Simulation summary

Ca2As in I4/mmm by PET-OMAD-S (machine-learned potential) -> elastic stiffness constant C44 29.25 GPa, Poisson's ratio ν_H in the Hill approximation 0.195, isotropic aggregate V_P 5.058 km s⁻¹, aggregate shear-wave velocity V_S 3.114 km s⁻¹, elastic Debye temperature θ_D 343.6 K
CaCN2 in R-3m by DFT-PBEsol -> mean atomic volume 14.2 Å³ per atom; vs experiment: volume 14.54 Å³/atom (diffraction)
Na2Te in Fm-3m, at 2 GPa by GW (G0W0 from LDA) -> calculated direct gap E_g,dir 3.619 eV
PtAg in R-3m, lattice fixed to that of PtCu by DFT-PBEsol -> average nearest-neighbor distance 2.635 Å, mean bond length between the Ag site and its 12 nearest neighbours 2.667 Å
HfZrTi2N4 in P4mm by SevenNet-0 (machine-learned potential) -> E_form -1.76 eV per atom
ordered Sc0.5Al0.5N in P3m1 by DFT (r2SCAN) -> calculated electronic band gap 3.45 eV
α′-Ag3In in Pm-3m, at 2.5 GPa by PET-OMAD-S (machine-learned potential) -> bulk modulus B 103 GPa
Mg2ZnO3 in I4/mmm, (001) plane strained biaxially by +2.25%, remaining dimensions unchanged by PET-OMat-S (machine-learned potential) -> elastic strain energy 9.946 meV atom⁻¹, average in-plane stress (tensile positive) 6.773 GPa
ordered Cd0.5Zn0.5Te in P-4m2 by DFT (LDA) -> mean atomic volume 29.6 Å³ per atom
B2 RuGa in Pm-3m by DFT (r2SCAN) -> DOS near E_F (about ±0.2 eV) 0.851 states/eV per atom, average band velocity magnitude at E_F 4.974 10⁵ m/s, Voigt–Reuss–Hill shear modulus 104.4 GPa, VRH-averaged elastic modulus E 271.5 GPa, elastic stiffness constant C11 334.2 GPa, elastic stiffness constant C12 172.2 GPa
nickeline (NiAs) by PET-OMAD-S (machine-learned potential) -> mean atomic volume 14.0 Å³ per atom; vs experiment: volume 14.07 Å³/atom (diffraction)
hexagonal La2O3, -2.4% uniaxial deformation along [0001] by LAK -> mean atomic volume 16.8 Å³ per atom; vs experiment: unstrained La2O3 (Ia-3): volume 18.62 Å³/atom (diffraction)